LuYO2(O2) (No. 8)
functional: HSE
ε_inf: 3.65
frequency of the lowest-lying optic mode at the zone centre: 123 cm-1
max. Gamma-point phonon frequency (incl. LO/TO splitting): 995 cm-1

MgNi3C (No. 221)
functional: r²SCAN
remark: the magnetic order is undecided
magnetic moment per atom: 0.11 μ_B/atom

Ag2ZnSiS4 (No. 82)
functional: r2SCAN+rVV10
static dielectric constant κ: 8.4

Ag2InGaSe4 (No. 82)
functional: HSE06+D3
volume per atom: 25.4 Å³ per atom

rhabdophane-type CePO4
functional: r2SCAN+rVV10
enthalpy of formation: -3.23 eV per atom
measured: CePO4 (monoclinic, P21/c): formation enthalpy = -1939 kJ/mol

PbTbCuSe3 (No. 62)
functional: HSE
remark: 4f levels left out
computed bandgap energy: 2.11 eV

In2SnTe (I-42d)
functional: Boltzmann equation in r2SCAN
remark: without scattering by electrons
highest-to-lowest directional ratio of lattice thermal conductivity κl at 300 K obtained by solving the BTE with r2SCAN force constants: 1.07
lowest directional κL at 300 K (r2SCAN, phonon BTE): 3.97 W/m·K
directionally averaged lattice thermal conductivity κL at 300 K from the r2SCAN phonon BTE: 4.16 W/m·K
direction-averaged κL (r2SCAN, 300 K, 20 nm grains): 1.16 W/m·K

AgCu6VMo5O24 (No. 1)
functional: r2SCAN+U
volume per atom: 14.0 Å³ per atom

YMoB3 (P21/m)
functional: anisotropic Eliashberg theory in r2SCAN
anisotropic Eliashberg Tc (r2SCAN, with any spin-orbit correction): 0.0 K

CuScS2 (No. 166)
functional: HSE06, without spin-orbit coupling
computed band gap energy Eg of the photodiode material: 2.40 eV

InAlS3 (P61)
functional: HSE
computed bandgap energy: 3.48 eV

Co4N (Pm-3m)
functional: r²SCAN
max. atomic moment: 2.15 μ_B
saturation magnetization: 1.58 T
abs(P(EF)): 78 %
energy change from FM to the most stable non-FM ordering: 120 meV per magnetic atom
measured: Co4N (Pm-3m): ordered moment = 1.75 μB (film, for Co, 17 K, polarised neutron reflectivity at 0.5 T)

Nb3N2 (No. 71), temperature: 300
functional: r²SCAN
remark: without scattering by electrons; metallic, and in good metals electrons carry most of the heat; the lattice part leaves out scattering by electrons, so may be too high
LTC in the direction of easiest heat flow at 300 K from the phonon Boltzmann equation at the r2SCAN level: 32.92 W/m·K
isotopically pure average lattice thermal conductivity at 300 K (r2SCAN, BTE): 26.65 W/m·K
a-axis lattice thermal conductivity at 300 K (r2SCAN, phonon BTE): 27.09 W/m·K
lattice thermal cond. κ_latt ∥ b (T = 300 K, r2SCAN, Boltzmann eq.): 19.60 W/m·K
c-axis phonon thermal conductivity κph at T = 300 K (Boltzmann transport equation, r²SCAN meta-GGA): 32.92 W/m·K

rock-salt ScSb
functional: r2SCAN+rVV10
D_calc: 5.50 g/cm³
E_hull (compound itself excluded from the hull): -199 meV per atom
atomization energy per atom: 4.64 eV per atom
density of states at the Fermi level: 0.15 per eV per atom
measured: cohesive energy = 4.01 eV per atom (heats of formation)

arsenopyrite-type RuSbTe
functional: strained cells' stresses (r2SCAN+rVV10)
P-wave modulus (AMSET input): 226 GPa

TaNbB(151) (No. 63)
functional: r2SCAN+rVV10
electron work function: 3.82 eV

BaLa4Ag5 (No. 123)
functional: r²SCAN
B0: 47 GPa

V6CrSi (No. 200)
functional: r²SCAN
max. atomic moment: 1.74 μ_B
saturation magnetization: 0.02 T
abs(P(EF)): 6 %
energy change from FM to the most stable non-FM ordering: 88 meV per magnetic atom

Ga2SbP (No. 160)
functional: r²SCAN
D_calc: 4.97 g/cm³
E_hull (compound itself excluded from the hull): 91 meV per atom
atomization energy per atom: 3.19 eV per atom

chalcopyrite LiInTe2(110) (No. 122)
functional: r²SCAN
surface energy per unit area: 0.34 J m-2

Ba(SCN)Cl (P21/m)
functional: r2SCANh
volume per atom: 23.5 Å³ per atom
measured: volume = 23.32 Å³/atom (diffraction)

MgHg3Te4 (P-43m)
functional: r²SCAN
magnetic moment per atom: 0.00 μ_B/atom

Zr2CuGe4 (No. 63)
functional: phonons alone in r2SCAN, at 300 K
electron mean free path λ (300 K): 8.8 nm

pyrite-type SiP2 (Pa-3)
functional: r²SCAN
magnetic moment per atom: 0.00 μ_B/atom